Calculations on Ta₂Pt₄Ni₃ (space group C2/m) with PBEsol yield a bulk modulus B of 271 GPa.

With PBEsol, we obtain for the (101̄0) surface of V₃Cr₃Ge₂ (space group R32) (t_film = 3.8 Å) a surface energy of 2.65 J m⁻².

Calculations on a tantalum atom occupying a zinc lattice site in ZnSnSb₂ (space group I4̄2d) (1 of 8 replaced) with HSE06 (remark: doubtful) yield a net spin magnetization integrated over the cell of 1 Bohr magnetons.

With optB88-vdW, we obtain for the (101) surface of TaSn₂ (space group I4/mcm) (t_film = 4.3 Å) (remark: doubtful: the cells may differ in a second way, such as a distortion that only some of them made, so their differences needn't come from the stated change) an electronic DOS in a window of about ±0.2 eV centered on the Fermi energy of 0.788 states/eV per atom.

With PBEsol, we obtain for Li₄Y₃LuPt₄Ge₄ (space group P4̄3m) an atomic volume of 16.6 A^3/atom.

With SCAN+rVV10, we obtain for the (100) surface of BaBi₅ (space group Immm) (t_film = 10.1 Å) (remark: doubtful: it includes the strain energy of another functional's geometry) a surface energy of 0.49 J m⁻².

Calculations on a neutral strontium vacancy defect (4-fold site) in Sr₅Ag₂In (space group Fmmm) (supercell of 32 atoms) with PBEsol yield an electronic DOS in a window of about ±0.4 eV centered on the Fermi energy of 0.758 states/eV per atom.

With LDA, we obtain for an iron atom occupying a copper lattice site (next to 6 Ag and 6 Cu) in Ag₂Cu₃ (space group P4₂/m) (1 of 18 replaced) an electronic DOS in a window of about ±0.4 eV centered on the Fermi energy of 0.367 states/eV per atom, a spin polarization near EF of -25.22 %, a net spin magnetization integrated over the cell of 2.814 Bohr magnetons and a largest local magnetic moment (spin contribution) of 2.861 Bohr magnetons.

When ZnAs2 (P21/c) is measured, the band gap is 0.98 eV (300 K, exciton line in transmission plus binding energy). Calculations on monoclinic ZnAs₂ with r²SCAN+rVV10 yield a calculated max. energy gap near EF of 0.507 eV and a calculated electronic gap between occupied and empty levels of 0.507 eV.

With HSE06, we obtain for a neutral Si vacancy in ZnMnSiO5 (space group P-1) (32-atom cell, from the pure elements) (remark: not the ground state; doubtful: it includes the strain energy of another functional's geometry) a formation enthalpy of 14.64 eV.

With SevenNet-0 (machine-learned potential), we obtain for Hg2NbF6 (space group P-31m) (remark: without LO-TO splitting) a highest-frequency Γ mode without LO–TO splitting of 626 cm⁻¹.

With PBEsol, we obtain for the (001) surface of Sr₃MgIn (space group Cmcm) (t_film = 5.8 Å) an electronic DOS in a window of about ±0.2 eV centered on the Fermi energy of 0.925 states/eV per atom.